First-principles data

Ba2PbSnO6 (Fm-3m), at 6 GPa by r²SCAN -> average volume per atom 14.4 Å^3/atom
NiCu7 (Cmmm) by GFN1-xTB (tight binding) -> bulk modulus 75 GPa
MoAg (Cmmm), -2.4% biaxial strain in the (100) plane, other dimensions held by PET-OMat-S (machine-learned potential) -> energy difference ΔE with respect to the unstrained lattice 19.92 meV per atom, mean in-plane stress (negative in compression) -8.366 GPa
monoclinic HfZrTi2O8 (No. 8) by r²SCAN -> average volume per atom 13.3 Å^3/atom
Ga2Al3Sb2As3 (Cm) by GGA-PBEsol -> average volume per atom 25.1 Å^3/atom
tetragonal Sr2ZrMnO6 (No. 123) by GGA-PBE (remark: not the ground state) -> magnetization M 0.30 Bohr magnetons per atom
rhombohedral GaFeO3 (No. 148) by GGA-PBE -> magnetization M 0.00 Bohr magnetons per atom; vs experimental value: GaFeO3 (orthorhombic Pc2_1n, Pna21): saturation moment per atom 0.09 μB (ceramic, 5 K, vibrating sample magnetometry)
Ag3Co3Sn2 (R3m), no spin by GGA-PBE -> average volume per atom 15.7 Å^3/atom
trigonal InGa2As2Sb (No. 156) by PET-OMat-S (machine-learned potential) -> bulk modulus 46 GPa
hexagonal FeNbS4 (No. 187) by PBE+D3(BJ) -> formation energy from the elements -0.78 eV per atom
AlGaS3 (R32) by DFT-LDA (remark: without LO-TO splitting) -> top zone-centre optical mode 413 1/cm
monoclinic ScYTa2O8 (No. 5) by SevenNet-l3i5 (machine-learned potential) -> average volume per atom 12.0 Å^3/atom